DFT results

formula, space group, system, theory, remark, result, observed
Ti3AlC, R-3m, "Cl substituting for C, 1 in 7", r2SCAN+SOC, -, "near-Fermi-level density of states (DOS, window half-width ≈ 0.4 eV) 0.806 states/eV per atom", -
Hf₂V₃Co, R3̄m, "Va_Co× defect, 24 atoms/cell", BEEF-vdW, "doubtful: the average over energy may be far from the value at the Fermi level itself, and can even change the other way", "near-Fermi-level density of states (DOS, window half-width ≈ 0.4 eV) 1.284 states/eV per atom", -
Y₂PtSi₃, P6/mmm, "Ni_Pt defect, substitution level 1/4", GGA-PBEsol, -, "near-Fermi-level density of states (DOS, window half-width ≈ 0.4 eV) 0.355 states/eV per atom", -
HfPd₄Te₅Se₅, P3m1, "v_Se× defect (site 1 of 5), 45 atoms/cell", r2SCAN+rVV10, -, "near-Fermi-level density of states (DOS, window half-width ≈ 0.4 eV) 0.414 states/eV per atom", -
NbPd₂, Immm, -, r²SCAN, -, "near-Fermi-level density of states (DOS, window half-width ≈ 0.4 eV) 0.595 states/eV per atom", -
La₂Rh₄Ge₃Si, P4̄m2, "Ge_Si× defect, 40 atoms/cell", rev-vdW-DF2, -, "near-Fermi-level density of states (DOS, window half-width ≈ 0.4 eV) 0.615 states/eV per atom", -
YZnIn₂, P4/mmm, "Sc_Y defect, substitution level 1/8", r²SCAN, -, "near-Fermi-level density of states (DOS, window half-width ≈ 0.4 eV) 0.340 states/eV per atom", -
TiMo₃Se₃Te₅, P1, "S_Se defect (next to 1 Mo and 2 Ti), substitution level 1/6", HSE06, "doubtful: the average over energy may be far from the value at the Fermi level itself, and can even change the other way", "near-Fermi-level density of states (DOS, window half-width ≈ 0.4 eV) 0.296 states/eV per atom", -
Au₁₄CuGe, Amm2, "v_Au× defect (site 4 of 7), 32 atoms/cell", MS-B86bl, -, "near-Fermi-level density of states (DOS, window half-width ≈ 0.4 eV) 0.331 states/eV per atom", -
MgCo₆P₄, P6̄m2, "As_P defect (9-fold site), substitution level 1/12", BEEF-vdW, -, "near-Fermi-level density of states (DOS, window half-width ≈ 0.4 eV) 0.631 states/eV per atom", -
Mg₄AuZn₃, R3̄m, "Pt_Au defect, substitution level 1/4", AM05, -, "near-Fermi-level density of states (DOS, window half-width ≈ 0.4 eV) 0.304 states/eV per atom", -
bcc iron, -, -, GGA-PBEsol, -, "near-Fermi-level density of states (DOS, window half-width ≈ 0.4 eV) 0.936 states/eV per atom; spin polarisation near the Fermi level 36.71 %; largest atomic spin magnetic moment 2.151 μ_B", "ordered moment 2.2 μB (for Fe, neutron scattering)"